First-principles data

PBEsol predicts that a Hg-on-Ag substitution (9-fold site) in hexagonal RbAg₄In₆ (No. 187) (25% Hg doping) has a density of states within about 0.4 eV of the Fermi level of 0.349 states/eV per atom. PET-OMat-S (machine-learned potential) predicts that orthorhombic HfZrC₂ (No. 59) has a volume of 13 Å³ per atom. PBEsol predicts that the (001) surface plane of rocksalt yttrium(III) nitride (No. 225) (thickness t = 9.8 Å) (remark: doubtful: it includes the strain energy of another functional's geometry) has a surface energy of 1.1 J/m². PBE+D3(BJ) gives a 2D sheet of monoclinic Sb₄S₃Te₃ (No. 8) (3-layer) (remark: doubtful) an electron affinity of 5.6 eV. PBE predicts that monoclinic TaVNb₂O₁₀ (No. 6) has an energy of formation of -2.6 eV per atom. PBE predicts that Pt6TaGeSi (P-6) has a density of states within about 0.4 eV of the Fermi level of 0.361 states/eV per atom. PBE+D3 gives the (010) surface plane of orthorhombic InGaN₂ (No. 26) (thickness t = 17.5 Å) an ionization potential of 5.1 eV. PET-OMat-S (machine-learned potential) gives the (100) surface of AgInBi (Imm2) (8.0 Å film) a surface energy of 0.3 J/m². r2SCAN gives a (100) film of PaSb2 (about 9 Å thick) a theoretical smallest direct gap of 0.187 eV. When SiO2 (amorphous) is measured, the ionisation energy is 9.4 eV. r2SCAN+D4 predicts that the (001) surface of α-cristobalite SiO2 (P41212) (12.4 Å film) has an ionization potential of 8.5 eV. In experiments on Si (Fd-3m), the band gap is 1.1 eV (diamond cubic). HSE06@PBE predicts that diamond cubic elemental silicon has a theoretical band gap of 1.1 eV. PBEsol gives a (101)-oriented slab of LaFe₂P₂ (around 7 Å in thickness, indices relative to the ordered structure's axes) (remark: doubtful) a work function of 4.6 eV.